Calculated properties

compound & space group & system & functional & remark & result & experimental value \\
\hline
Ca$_{2}$SnO$_{4}$ & Pbam & - & PBE & - & volume 13 Å³ per atom & volume 13.02 Å³/atom (diffraction) \\
ordered Cs$_{0.5}$Li$_{1.5}$S & P$\bar{3}$m1 & -1% biaxial strain in the (0001) plane & r2SCAN & - & computed band gap 3.1 eV & - \\
LaCr$_{2}$BO$_{6}$ & R32 & - & PBE & - & net moment 0.0 μB per atom & - \\
Mo$_{2}$Co & Fm$\bar{3}$m & at 4 GPa & PBE & - & density of states within about 0.2 eV of the Fermi level 1.259 states/eV per atom & - \\
HfTa$_{2}$Nb$_{2}$N$_{5}$ & Amm2 & - & r2SCAN+D3(BJ)-ATM & doubtful: it includes the strain energy of another functional's geometry & energy of formation -1.3 eV per atom & - \\
LuCuNI & P3m1 & - & PET-OMat-S+D3(BJ) (machine-learned potential) & - & volume 19 Å³ per atom & - \\
GaAl6Sb7 & I-4m2 & +1% biaxial strain in the (001) plane & PBE & - & computed smallest direct gap 0.838 eV & - \\
In$_{2}$Al$_{2}$GaP$_{5}$ & C2 & - & PET-OMat-S (machine-learned potential) & without LO-TO splitting & top optical phonon 420 cm⁻¹ & - \\
BaHfZn$_{2}$ & P4/mmm & -1% uniaxial strain along [110] & SevenNet-l3i5 (machine-learned potential) & doubtful: it relaxed to a cell whose proportions differ from the given one's by over 8% & lowest optical phonon at the zone centre (negative if imaginary) 62.15 cm⁻¹ & - \\
Ga$_{3}$Al$_{3}$P$_{2}$N$_{4}$ & Cm & - & PET-OMat-S (machine-learned potential) & - & volume 14 Å³ per atom & - \\
Ge$_{4}$SiC$_{3}$ & P3m1 & - & PBE & doubtful: it includes the strain energy of another functional's geometry & energy of formation 1.1 eV per atom & - \\
SrMgH4 & P4/mmm & - & PET-MAD-S 1.6 (machine-learned potential) & - & volume 12 Å³ per atom & - \\
Nb$_{2}$ZrO$_{6}$ & Immm & -2.25% biaxial strain in the (001) plane & SevenNet-l3i5 (machine-learned potential) & - & volume 11 Å³ per atom & - \\
SiGe & P-3m1 & -3% uniaxial strain along [0001] & GFN1-xTB (tight binding) & without LO-TO splitting & top optical phonon 418 cm⁻¹ & Si0.5Ge0.5 (diamond-type random alloy, Fd-3m): highest zone-centre phonon 490 cm⁻¹ (film, 300 K, Raman scattering) \\
IrCu2Al6 & P2/m & at 4 GPa & PBEsol & - & volume 16 Å³ per atom & - \\
MnTa$_{2}$O$_{7}$ & Cm & - & r2SCAN & - & largest spin moment on one atom 2.840 μB & - \\